Simulation summary

According to revPBE+U, a slab model of the (100) surface of TiNbO4 (~10 Å slab cut parallel to {110} of the tetragonal parent structure, with S occupying the outermost O sites) has a total magnetic moment per atom of 0.12 μB per atom.
According to GGA-PBE, a slab model of the (110) surface of MgZnO2 (film thickness ~8 Å, {100}-oriented with respect to the parent cubic axes, Fe in place of the outermost Zn) has an electronic DOS in a window of about ±0.2 eV centered on the Fermi energy of 0.451 states/eV per atom, a spin polarization around the Fermi energy of -86.35 % and a maximum site-projected spin moment of 3.370 μ_B.
At the GGA-PBE level, the (010) surface of HfZr3O8 (Immm) (6.9 Å film) shows an average distance from each atom to its closest neighbor of 2.001 Å, an extent of the slab's atomic coordinates along the surface normal of 6.386 Å and a shortest nearest-neighbor distance of 1.922 Å.
At the r2SCAN+D3(BJ) level, Ga2TeSe (No. 156) shows a calculated width of the largest electronic gap close to EF of 0.714 eV and a calculated E_LUMO − E_HOMO of 0.714 eV. In experiments on GaTe0.5Se0.5 (alloy, monoclinic, C2/m), the band gap is 1.8 eV (nanostructure, photoluminescence).
According to GGA-PBEsol, MoCrAl (No. 107) has an a of 3.067 Å and a c of 8.797 Å.
According to GGA-PBE, a vanadium atom occupying a W lattice site in WMoN2 (No. 25) (1 of 8 replaced) has an a of 2.863 Å, a b of 2.856 Å, a c of 4.974 Å, an avg. dopant–NN distance (6 neighbors) of 2.156 Å and a relative change in mean atomic volume of -1.044 %.
At the PBE0@PBE level, an ultrathin sheet of Hf3ZrSe8 (No. 12) (number of layers: 1) shows an electron affinity χ of 4.33 eV.
At the GGA-PBEsol level, NiAs-type vanadium phosphide (No. 194) shows an a of 3.083 Å, a c of 6.252 Å, a ρ_calc of 5.285 g/cm³, an average distance from each atom to its closest neighbor of 2.369 Å and a shortest nearest-neighbor distance of 2.369 Å. As measured, VP (P63/mmc) has a = 3.18 Å (NiAs type) and a density of 4.7 g/cm³ (hexagonal).
According to r2SCAN+rVV10, the (11-20) surface of InAlPAs (R3m) (8.1 Å film) has an ionization potential (IP) of 5.59 eV.
At the vdW-DF-C09 level, Zr3C2N (No. 162) shows an electronic DOS in a window of about ±0.4 eV centered on the Fermi energy of 0.332 states/eV per atom.
At the GGA-PBE level, the (0001) surface of Li3Ga2 (R-3m) (4.6 Å film) (remark: doubtful: it includes the strain energy of another functional's geometry) shows a surface energy γ of 0.68 J m⁻².
According to r2SCAN meta-GGA, the hexagonal close-packed lutetium (11-20) surface (thickness t = 5.2 Å) has an electronic DOS in a window of about ±0.2 eV centered on the Fermi energy of 1.834 states/eV per atom.
At the vdW-DF level, α-tungsten monoboride (No. 141) shows a calculated energy gap of 0.00 eV. Experimentally, it has a band gap of 0 eV (a metal, no gap).
At the r2SCAN+rVV10 level, a V_N^0 center (site 3 of 6) in In2Ga3AlN6 (No. 156) (supercell of 48 atoms) (remark: doubtful) shows a total magnetic moment per cell of 0.250 μ_B and a maximum site-projected spin moment of 0.010 μ_B.
According to DFT-LDA, the (110) surface of In2Si2O7 (C2/m) (5.1 Å film) has an electron affinity χ of 5.44 eV.
At the revTPSS level, a neutral Al-on-Mg antisite in MgAl2 (I4/mmm) (27-atom cell, Mg-rich) (remark: doubtful: it includes the strain energy of another functional's geometry) shows an E_f of -0.10 eV.
According to rev-vdW-DF2, an In_Ge center (site 2 of 2) in ScGe2SbTe5 (No. 156) (1 of 8 replaced) (remark: doubtful) has a total magnetic moment per cell of 0.143 μ_B and a maximum site-projected spin moment of 0.019 μ_B.
At the HSE03 level, RuNbO4 (No. 65) shows a calculated energy gap of 0.00 eV.
According to r2SCAN+D3(BJ), HfPtSe4 (No. 164) has an a of 3.722 Å and a c of 11.70 Å.
At the DFT-LDA level, an Al_Cu^0 center in CuAl3 (No. 12) (supercell size: 48 atoms, chemical potential limit: Cu-rich) (remark: doubtful: it includes the strain energy of another functional's geometry) shows an E_f of 0.22 eV.
At the r2SCAN+rVV10 level, Co2Ag2Si3Ge (No. 6) (remark: doubtful: it includes the strain energy of another functional's geometry) shows an E_form of 0.01 eV/atom.
At the GGA-PBEsol level, CdHg3Se4 (No. 215) (remark: doubtful: it includes the strain energy of another functional's geometry) shows an E_form of -0.27 eV/atom.
At the r2SCAN meta-GGA level, a neutral Al vacancy in wurtzite AlN (P63mc) (48-atom cell) shows a total magnetic moment per cell of 3 μ_B and a maximum site-projected spin moment of 0.484 μ_B.
At the PBEsol+D3 level, the (110) surface of SnGeO4 (I41md) (9.4 Å film) shows a calculated energy gap of 1.45 eV.
According to GGA-PBE, a Si_P center (next to 3 Al and 1 In) in InAl3P2As2 (No. 6) (biaxially strained by +2.4% in (001) (hexagonal {0001}), doped at 1 in 8) has an a of 6.972 Å, a b of 4.143 Å, a c of 7.171 Å, an avg. dopant–NN distance (4 neighbors) of 2.516 Å and a relative change in mean atomic volume of 0.115 %.
At the PET-OMat-S (machine-learned potential) level, a V_Ni^0 center in CoNiSi4 (No. 123) (24-site supercell, all Δμ = 0 relative to the elemental phases) shows an E_f of 2.67 eV.
At the GGA-PBEsol level, the PtSn4 (001) surface (No. 68) (thickness t = 12.8 Å) shows an average distance from each atom to its closest neighbor of 2.696 Å, an extent of the slab's atomic coordinates along the surface normal of 11.58 Å and a shortest nearest-neighbor distance of 2.634 Å.
At the GGA-PBE level, Nb2WRuN3 (No. 44) shows an electronic DOS in a window of about ±0.2 eV centered on the Fermi energy of 0.637 states/eV per atom.
According to GGA-PBE, the B1 lithium bromide (001) surface (thickness t = 8.3 Å) has an ionization potential (IP) of 6.60 eV.
At the GGA-PBE level, the (11-20) surface of CuInTe2 (P3m1) (6.6 Å film) shows an electron affinity χ of 4.32 eV.
According to HSE06@PBE, an ultrathin sheet of Si2Ge2H has an ionization potential (IP) of 4.67 eV.
At the GGA-PBEsol level, the Ru2SnSeS2 (010) surface (No. 7) (thickness t = 12.0 Å) shows an average distance from each atom to its closest neighbor of 2.339 Å, an extent of the slab's atomic coordinates along the surface normal of 10.81 Å and a shortest nearest-neighbor distance of 2.198 Å.